DFT results

formula & symmetry & system & lab value & theory & remark & result \\
\hline
ZrCr$_3$N$_4$ & #65 & at 6 GPa & - & PBE & - & density of electronic states g(E) within roughly 0.2 eV on either side of the Fermi level 0.448 states/eV per atom; spin polarization around the Fermi energy 36.99 %; maximum atom-resolved spin moment 2.625 μB \\
Mn$_2$ReCSn & #123 & - & - & PBE & - & computed energy gap 0.00 eV \\
VS$_2$ (vanadium disulfide) & - & two-dimensional crystal, -1.2% equibiaxial in-plane strain & - & PW91 & - & electron work function 5.51 eV \\
Zr$_2$InSi & #194 & - & - & r2SCAN & - & density of electronic states g(E) within roughly 0.2 eV on either side of the Fermi level 0.540 states/eV per atom \\
Pb$_6$S$_5$Se & #12 & at 2 GPa & - & r2SCAN & - & distance from lead to the furthest atom in its first coordination sphere 3.020 angstrom; volumetric change -3.235 % \\
ordered AlP$_{0.5}$As$_{0.25}$Sb$_{0.25}$ & #8 & - & - & MACE-MPA-0 (machine-learned potential) & - & V/N 23.2 Å3/atom \\
Ni2CuSn & Amm2 & +3.38% shear strain between [010] and [001] & - & LDA & - & computed energy gap 0.00 eV \\
Cu$_4$NH & #215 & +1.2% biaxial strain parallel to (001) & - & PBEsol & without LO-TO splitting & top zone-centre optical mode 1378 cm⁻¹ \\
ordered Ga$_{0.5}$Al$_{0.5}$N & #156 & -1% biaxial strain parallel to (0001) & - & PBE & - & lattice parameter a 3.140 angstrom; c lattice constant 15.49 angstrom; mass per unit volume 4.695 g/cm³; mean nearest-neighbour (NN) spacing 1.916 angstrom; smallest first-neighbour distance of aluminum 1.904 angstrom; distance from aluminum to the furthest atom in its first coordination sphere 1.910 angstrom \\
CaCN$_2$ (calcium cyanamide) & #166 & - & - & GLLB-SC & - & computed energy gap 6.67 eV \\
ordered Ga$_{0.5}$Al$_{0.5}$P & #160 & +3.6% shear deformation between [0001] and [1$\bar{1}$00] & - & PBE & - & CBM effective mass 0.28 m_e \\
MgMn$_4$O$_9$ & #85 & - & - & PBE+U & - & magnetization M 0.86 μB per atom \\
AlTiGeN & #187 & at 3 GPa & - & rev-vdW-DF2 & - & V/N 15.5 Å3/atom \\
alpha-pentatantalum trisilicide & #140 & - & volume = 15.44 Å³/atom (diffraction) & PET-OMAD-S (machine-learned potential) & - & V/N 15.6 Å3/atom \\
InGaSSe & R3m & -3% uniaxial strain along [11-20] & - & r2SCAN+rVV10 & - & directional harmonic mean hole mass ⟨1/m$_h$*⟩⁻¹ 0.346 m_e \\
MoS$_2$ (molybdenum disulfide) & - & two-dimensional crystal & - & HSE06 & doubtful & electron work function 6.02 eV \\